{"compound": "3R β-CuCNS", "system": "+2% axial strain in the [11-20] direction", "method": "r2SCAN+D4", "static relative permittivity": 5.4}
{"compound": "orthorhombic SrZnO2 (strontium zincate)", "space_group": "Pnma, #62", "method": "PBEsol", "static relative permittivity": 14.1}
{"compound": "monoclinic PbSnK2F6", "space_group": "Pm, #6", "method": "r2SCAN", "static relative permittivity": 11.5}
{"compound": "ZnSe (zinc(II) selenide)", "system": "+3% axial strain in the [001] direction", "measured": "unstrained ZnSe (F-43m): static permittivity 9.2 (300 K)", "method": "r2SCAN", "static relative permittivity": 9.6}
{"compound": "rhombohedral GaScMg3O6", "space_group": "R3m, #160", "method": "r2SCAN+D3(BJ)-ATM", "static relative permittivity": 11.0}
{"compound": "tetragonal Li4Rb2KCsTe4", "space_group": "I4mm, #107", "method": "r2SCAN+D4", "static relative permittivity": 8.1}
{"compound": "monoclinic CdZnMg2Se4", "space_group": "Cm, #8", "method": "r2SCAN", "static relative permittivity": 8.1}
{"compound": "orthorhombic ZnGa2O4 (zinc gallium oxide)", "space_group": "Imma, #74", "measured": "ZnGa2O4 (Fd-3m): static permittivity 10.5 (microwave Hakki-Coleman resonator)", "method": "PBEsol", "static relative permittivity": 12.2}
{"compound": "KInO2", "space_group": "P63/mmc", "method": "PBEsol", "static relative permittivity": 10.1}
{"compound": "tetragonal Zn2CdMgS4", "space_group": "P-42m, #111", "method": "PBEsol", "static relative permittivity": 8.6}
{"compound": "orthorhombic CdMgRbCsP2", "space_group": "Pmm2, #25", "method": "r2SCAN", "static relative permittivity": 11.9}
{"compound": "SrInGaSnO6", "space_group": "R3", "system": "on the lattice of SrAlInSnO6", "method": "r2SCAN+D3(BJ)-ATM", "static relative permittivity": 11.4}
{"compound": "monoclinic SnCa2F8", "space_group": "C2/m, #12", "system": "shear strain of +2.25% between the [010] and [001] directions", "method": "r2SCAN", "static relative permittivity": 7.1}
{"compound": "monoclinic Mg2SiGeN4", "space_group": "Pc, #7", "method": "r2SCAN", "static relative permittivity": 8.5}
{"compound": "cubic ordered Cd0.75Zn0.25S", "space_group": "P-43m, #215", "method": "r2SCAN", "static relative permittivity": 9.1}
{"compound": "rhombohedral SnAg2GeCl6", "space_group": "R3, #146", "method": "r2SCAN", "static relative permittivity": 7.6}
{"compound": "Pb2O3", "space_group": "P21/c", "system": "+3% uniaxial strain along [100]", "measured": "unstrained Pb2O3 (P21/c): static permittivity 15 (powder, 300 K, dielectric measurement)", "method": "r2SCAN", "static relative permittivity": 28.3}
{"compound": "rhombohedral LaNa2O6I", "space_group": "R-3, #148", "system": "+1% equibiaxial strain in (11-20)", "method": "r2SCAN", "static relative permittivity": 16.4}
{"compound": "monoclinic ZnSr2O2Br2", "space_group": "C2/m, #12", "method": "r2SCAN+D3(BJ)-ATM", "static relative permittivity": 10.3}
{"compound": "monoclinic BiYNa2Te4", "space_group": "P2/m, #10", "system": "+1% equibiaxial strain in (100)", "method": "PBEsol", "static relative permittivity": 24.1}
{"compound": "orthorhombic ordered Mg0.5Zn0.5S", "space_group": "Pna2_1, #33", "method": "r2SCAN", "static relative permittivity": 7.4}
{"compound": "hexagonal CaBaCO3F2", "space_group": "P6_3/mmc, #194", "method": "r2SCAN", "static relative permittivity": 15.9}
{"compound": "orthorhombic CdBeO2", "space_group": "Pmn2_1, #31", "method": "N12", "static relative permittivity": 11.8}
{"compound": "trigonal WPbRaO6", "space_group": "P312, #149", "method": "r2SCAN", "static relative permittivity": 23.4}